Computed values

[LDA] tantalum tetratelluride (TaTe4) (P4/mcc): calculated band gap = 0.0 eV [expt.: band gap 0 eV (metallic, no gap)]
[MACE-MPA-0 (machine-learned potential)] Ba3ZrSn2O9 (Cmmm): shear modulus (Hill average) = 82.35 GPa, Young's modulus (Hill average) = 205.6 GPa
[PBE+D3(BJ)] BiSbSeTe2 (Pm), +3% shear strain between [010] and [100]: mean distance to the nearest neighbour = 2.955 Å, shortest distance from Te to its first shell of neighbours = 2.960 Å, longest distance from Te to its first shell of neighbours = 3.154 Å
[PBEsol] ordered Mg0.75Cd0.25O (Pm-3m), +1% biaxial strain in the (001) plane (remark: without LO-TO splitting): highest zone-center phonon = 585 cm-1
[SevenNet-l3i5 (machine-learned potential)] HfMoCo4 (F-43m): shear modulus (Hill average) = 74.00 GPa, Young's modulus (Hill average) = 200.6 GPa, elastic constant C11 = 309.4 GPa, elastic constant C12 = 192.3 GPa, elastic constant C44 = 86.58 GPa, Poisson's ratio (Hill average) = 0.355
[PBEsol] diantimony tetroxide (SbO2) (Fm-3m): density of states within about 0.2 eV of the Fermi level = 0.480 states/eV per atom, mean Fermi velocity = 3.805 10⁵ m/s, energy relative to the C2/c structure = 388.8 meV/atom
[PBE+D3(BJ)] ordered InTe0.5Se0.5 (Cm), -2.4% biaxial strain in the (001) plane: energy relative to the unstrained cell = 8.077 meV/atom, mean in-plane stress, positive in tension = -1.715 GPa
[PBEsol] LuFe6Ge3Si3 (P-6m2), spins ferromagnetic: formation energy = -0.5 eV/atom
[PBEsol] Li2PdH4 (I4/mmm), -3% biaxial strain in the (001) plane: calculated smallest direct gap = 2.062 eV
[r2SCAN+rVV10] alpha-SnSe (Pnma): formation energy = -0.5 eV/atom [expt.: formation enthalpy -88.7 kJ/mol (298.15 K)]
[r2SCAN] ordered Ba0.5Sr0.5NbO3 (Fm-3m): volume = 13 Å³/atom
[PBEsol] Sr2RuSnO6 (I4/m), -0.5% uniaxial strain along [001]: mean transverse strain = 0.161 %